crystal	symmetry	system	observed	method	remark	result
ZrWN	Cm	-	-	PET-MAD-S 1.6 (machine-learned potential)	-	volume 13.7 Å³/atom
Zr2WVN4	Cm	-	-	PET-OMAD-S (machine-learned potential)	-	shear modulus (Hill average) 153.3 GPa; Young's modulus (Hill average) 387.2 GPa; Poisson's ratio (Hill average) 0.263; longitudinal speed of sound in a polycrystal 7.195 km/s; transverse speed of sound in a polycrystal 4.083 km/s; elastic Debye temperature 613.7 K
Pd4GeSi3	R3	-	-	PBEsol	-	formation energy -0.44 eV/atom
Ti2HfCN2	P3m1	-	-	SevenNet-l3i5 (machine-learned potential)	-	bulk modulus 261 GPa
RhPd	P4/mmm	under uniaxial strain of -1.2% in the [110] direction	-	MACE-MPA-0 (machine-learned potential)	without LO-TO splitting	highest zone-center phonon 189 cm-1
Pb2HfZrO6	I4mm	(110) plane strained biaxially by -1%	-	r²SCAN	-	electron effective mass 0.32 m_e
Ca2SbCl	P3m1	-	-	PBEsol	-	lattice constant a 4.578 Å; lattice constant c 7.298 Å; density 2.976 g/cm³; mean distance to the nearest neighbour 2.869 Å
TlSnCrF7	Cmcm	-	-	r²SCAN	-	magnetic moment 0.00 μB/atom
CdZnMn4O8	F222	+3% equibiaxial strain in (001), other strain components zero	-	PBEsol	-	mean distance to the nearest neighbour 1.950 Å; shortest distance from O to its first shell of neighbours 1.923 Å; longest distance from O to its first shell of neighbours 2.231 Å
PtNi	P4/nmm	-	Ni0.5Pt0.5 (alloy, Fm-3m): ordered moment 0.28 μB (for Ni, magnetic diffuse neutron scattering)	PBEsol	-	density of states within about 0.2 eV of the Fermi level 1.601 states/eV per atom; mean Fermi velocity 2.661 10⁵ m/s; spin polarisation near the Fermi level -53.52 %; largest spin moment on one atom 0.727 μB
TiGe3O8	C2/m	(010) plane strained biaxially by +1%	-	PET-OMAD-S+D3(BJ) (machine-learned potential)	-	volume 9.7 Å³/atom
HZO (HfZrO4)	P-4m2	(100) plane strained biaxially by -1.5%	-	PBEsol	-	energy relative to the unstrained cell 4.833 meV/atom; mean in-plane stress, positive in tension -4.849 GPa